Cd$_{2}$Hg$_{3}$Mg$_{2}$Te$_{8}$Zn [Cm, monoclinic] by r²SCAN → cell volume per atom 34.1 Å³/atom
MnFeNi [P3m1], (11-20) surface, 3.6 Å film by GGA-PBE (remark: doubtful: it includes the strain energy of another functional's geometry) → surface formation energy 2.80 J/m²
2H-SnS2 [P-3m1], sheet, 4 layers by HSE06@PBE → calculated direct band gap 2.471 eV [measured: bulk SnS2 (P-3m1): smallest direct gap = 2.88 eV (optical measurement)]
HfSn3Se8 [P-3m1] by DFT-LDA (remark: doubtful: it includes the strain energy of another functional's geometry) → ΔH$_{mix}$ relative to SnSe$_{2}$ (P$\bar{3}$m1) and HfSe$_{2}$ (P$\bar{3}$m1) 50.01 meV/atom
indium aluminum arsenide In$_{2}$Al$_{5}$As$_{7}$ [I$\bar{4}$m2, tetragonal], neutral missing As atom (site 2 of 4), 28-atom cell, from the pure elements by GGA-PBEsol → E$_{form}$ 2.78 eV
W-Mo compound WMo$_{4}$ [Fmmm, orthorhombic], (010)-oriented surface, 4.4 Å film by GGA-PBEsol → work function Φ 4.55 eV
Mg$_{2}$O$_{6}$SiSn [R3, rhombohedral] by r²SCAN → lattice parameter along the a axis 5.029 Å, c 13.63 Å
α-Sr2VO4 [I4/mmm], (001) surface, 12.6 Å film by GGA-PBEsol → work function Φ 1.85 eV
NaCl-type tin(II) selenide by GGA-PBEsol → bulk modulus B$_{0}$ 58 GPa [measured: SnSe (alpha-SnSe, GeS type, orthorhombic Pnma): bulk modulus = 31.1 GPa (synchrotron powder XRD in DAC)]
wurtzite HgTe [P63mc] by HSE → calculated band gap 0.00 eV [measured: HgTe (F-43m): band gap = 0 eV (a semimetal, at an unstated temperature)]
tantalum niobium carbide Ta$_{2}$NbC$_{3}$ [C2/m, monoclinic], (100)-oriented surface, 20.0 Å film by r²SCAN (remark: doubtful: it includes the strain energy of another functional's geometry) → surface formation energy 1.58 J/m²
Pb3SSeTe [I4mm, tetragonal], (100) face, 8.7 Å film by HSE → valence band maximum below the vacuum level 4.95 eV